Calculated properties

Within LDA, Ga at the Sn position (Ga_Sn) (next to 7 La and 2 Sn) in La3 Sn4 [P2₁/m, #11] (1 in 16) is found to have a density of states within about 0.4 eV of the Fermi level of 0.543 states/eV per atom. Within PBEsol, S at the N position (S_N) (site 6 of 8) in Ge3 N8 Si3 [Pm, #6] (1 in 16) is found to have a lattice constant a of 8.068 Å, a lattice constant b of 3.042 Å, a lattice constant c of 7.948 Å, a mean distance from the doped site to its 3 nearest neighbours of 2.187 Å and a change in volume per atom of 4.603 %. A neutral Si vacancy (V_Si) (site 2 of 2) in C1 Ge1 Si2 [Pmc2₁, #26] (32-atom cell, from the pure elements) was studied in PBE+D3(BJ) (remark: doubtful: it includes the strain energy of another functional's geometry), where its defect formation energy equals 1.31 eV. O at the N position (O_N) in C1 N2 Zr3 [I4/mmm, #139] (1 in 10) was studied in WC, where its density of states within about 0.4 eV of the Fermi level equals 0.252 states/eV per atom. Within PBE, a neutral O vacancy (V_O) (next to 2 Si) in Ge1 N2 O1 Si1 [Cm, #8] (30-atom cell, from the pure elements) (remark: doubtful) is found to have a defect formation energy of 5.60 eV. Se1 Te1 Zr1 [P3m1, #156] was studied in optB88-vdW (remark: doubtful: it includes the strain energy of another functional's geometry), where its energy of formation equals -1.15 eV per atom. Li1 Ni2 Tl1 [P6₃/mmc, #194] was studied in PBEsol, where its lattice constant a equals 4.181 Å and its lattice constant c equals 7.482 Å. Mg2 Se1 Te1 [P4̄m2, #115] was studied in PBE, where its static permittivity equals 7.8. Bi1 Ga2 In2 P3 [Cm, #8] was studied in MACE-MPA-0 (machine-learned potential), where its volume equals 26.4 Å³ per atom. A (001) film of ZrSiO4 (about 13 Å thick, with Se for the outermost O) was studied in r2SCAN+D3(BJ)-ATM, where its calculated smallest direct gap equals 1.005 eV. Within PBE, Al1 N6 Sc3 Y2 [C2, #5] is found to have a bulk modulus of 161 GPa. Within PBEsol, Ag11 Sb4 Zn1 [Fmm2, #42] is found to have a density of states within about 0.4 eV of the Fermi level of 0.295 states/eV per atom. Within PBE+D3(BJ), S3 Se1 Sn2 [Pm, #6] is found to have a lattice constant a of 6.421 Å, a lattice constant b of 3.712 Å, a lattice constant c of 11.80 Å, a density of 4.873 g/cm³, a mean distance to the nearest neighbour of 2.607 Å and a β of the conventional cell of 90.36 °. Within RPBE, diamond (C) is found to have a volume of 5.8 Å³ per atom. In the lab, it shows a volume of 5.67 Å³/atom (diffraction). A neutral H interstitial in ScGaAl2N4 [Pm] (under +3% of biaxial strain in the (010) plane ({11-20} on the underlying hexagonal axes), 32-atom cell, from the pure elements) was studied in MACE-MPA-0+D3(BJ) (machine-learned potential), where its defect formation energy equals 0.62 eV. Within PBEsol, B at the Si position (B_Si) (site 1 of 3) in O2 Si1 [C2, #5] (1 in 8) is found to have a net spin moment of the cell of 1 μB and a largest spin moment on one atom of 0.222 μB.